First-principles data

With DFT-r2SCAN, we obtain for BaZnF₅ (space group C2/c) an electronic density of states near the Fermi level (within about 0.4 eV) of 0.611 states/eV per atom.

With DFT-HSE06, we obtain for Ti4NiAg (space group P4/mmm) (on the lattice of Ti4NiCu) a computed band gap of 0.00 eV.

With DFT-HSE06, we obtain for KIrS2 (space group R3m) (+3% uniaxial strain along [0001]) a lattice parameter a of 3.662 Å, a unit-cell edge length c of 21.17 Å, a calculated density of 5.986 g/cm^3, a mean nearest-neighbour distance of 2.591 Å, a shortest K–neighbor distance in the first coordination shell of 3.158 Å and a largest K–ligand distance in the first coordination shell of 4.074 Å.

Calculations on Hf₅Cd (space group P4/mmm) (uniaxially strained by -1% along [100]) with DFT-r2SCAN yield a cell volume per atom of 21.9 Å³/atom.

With DFT-r2SCAN, we obtain for NbMo7 (space group Cmmm) a cell volume per atom of 15.9 Å³/atom.

With r²SCAN+D3(BJ), we obtain for beta-HfNBr a cell volume per atom of 18.3 Å³/atom. As measured, HfNBr (Pmmn) has a volume of 21.12 Å³/atom (diffraction).

Calculations on Ba₃SrAg₄Se₆ (space group Cm) (-1% (100) biaxial strain) with DFT-HSE06 (remark: without LO-TO splitting) yield a top zone-centre optical mode of 175 cm-1.

Calculations on SiGe₉ (space group I4̄m2) (+1.6% strain along [110], no Poisson relaxation) with GFN1-xTB (tight binding) yield a computed band gap of 0.00 eV.

Calculations on LaAuGa₂ (space group R3̄m) (+3% (0001) biaxial strain) with PET-MAD-S 1.6 (machine-learned potential) yield a strain energy of 20.39 meV atom⁻¹ and an avg. in-plane stress (+ = tension) of 4.645 GPa.

Calculations on CrMo₂Rh₆Pt₃ (space group C2/m) with DFT-r2SCAN yield a cell volume per atom of 14.3 Å³/atom.

Calculations on RbNaLi₂Se₂ (space group P4mm) with PET-OMat-S (machine-learned potential) yield a wavenumber of the lowest-lying optical phonon at the Brillouin zone centre (negative if imaginary) of 65.48 cm-1, an average lattice thermal conductivity at 300 K of 1.288 W m⁻¹ K⁻¹, a lattice thermal conductivity perpendicular to the c axis at 300 K of 1.663 W m⁻¹ K⁻¹, a lattice thermal conductivity parallel to c (300 K) of 0.538 W m⁻¹ K⁻¹ and a Tr(κ_L)/3 at 300 K with zero isotopic mass variance of 1.299 W m⁻¹ K⁻¹.

Calculations on ZnPbSn2P3Sb (space group P1) (+1% biaxial strain in the (100) plane) with DFT-PBEsol yield a cell volume per atom of 26.8 Å³/atom.

Calculations on Li2PbS3 (space group Imm2) (on the lattice of Li2SnS3) with DFT-r2SCAN yield a mean nearest-neighbour distance of 2.397 Å and a mean Pb-site bond distance (CN = 4) of 2.502 Å.

With MACE-MPA-0 (machine-learned potential), we obtain for InAu2Sb (space group Pm) (-0.75% uniaxial strain along [010]) a cell volume per atom of 22.7 Å³/atom.

Calculations on Ni₃Pd (space group I4/mmm) with DFT-PBEsol yield an electronic density of states near the Fermi level (within about 0.2 eV) of 1.635 states/eV per atom, a ⟨v_F⟩ of 2.459 10⁵ m/s, a spin polarisation of the electronic states near the Fermi level of -78.23 %, an arithmetic mean of the Voigt and Reuss shear moduli of 90.26 GPa, an E_VRH of 238.0 GPa and a second-order elastic constant C11 of 290.2 GPa.

Calculations on KNa4CuO2Se (space group P4/mmm) with DFT-PBEsol yield an E_form of -1.10 eV/atom.